Simulation summary

r²SCAN+rVV10 run on cadmium indium lead arsenide CdIn2PbAs4 (space group I-42m, #121), (103) surface finished: surface energy = 0.7 J/m2
r2SCAN run on Hf-Zn compound HfZn5 (space group F-43m, #216), NSP calculation finished: density = 9.05 g/cm³, cohesive energy = 2.27 eV/atom, states at Fermi level = 0.38 per eV per atom
HSE06 run on bismuth iron oxide BiFeO3 (space group P21, #4) finished: volume = 14 Å³/atom; vs measured: BiFeO3 (R3c): volume = 12.46 Å³/atom (298 K, diffraction)
r2SCAN run on Co2GeO4 (space group I-42d, #122) finished: density = 5.00 g/cm³, energy above competing phases = 54 meV/atom, cohesive energy = 4.94 eV/atom
r2SCAN run on vanadium chromium silicide V2Cr3Si (space group P-3m1, #164) finished: energy of formation = -0.2 eV/atom
r2SCAN run on thorium iron boride ThFe2B2 (space group P6222, #180) finished: density = 9.52 g/cm³, energy above competing phases = 113 meV/atom, cohesive energy = 5.76 eV/atom, states at Fermi level = 0.34 per eV per atom
r2SCAN run on Y2MgCo5Ni4 (space group R3m) (remark: the magnetic order is undecided) finished: net moment = 0.7 μB/atom
r²SCAN+rVV10 run on Mn2Au3Sb3 (space group I-4m2) finished: density = 9.45 g/cm³, energy above competing phases = 66 meV/atom, cohesive energy = 3.48 eV/atom, states at Fermi level = 0.30 per eV per atom
r²SCAN+U run on CaCuCoF7 (space group Imma) finished: density = 3.79 g/cm³, energy above competing phases = 57 meV/atom
r²SCAN+rVV10 run on niobium nickel phosphide Nb2Ni3P4 (space group C2/m, #12) finished: density = 6.47 g/cm³, energy above competing phases = 40 meV/atom, cohesive energy = 5.48 eV/atom, states at Fermi level = 0.37 per eV per atom
r²SCAN+U+rVV10 run on Ba8MgCdSc2Ru2Mo2O24 (space group Pmm2, #25) finished: shear modulus = 87 GPa, Young's modulus = 218 GPa
r2SCAN run on gahnite (ZnAl2O4), (100) surface (remark: may be polar) finished: surface energy = 2.3 J/m2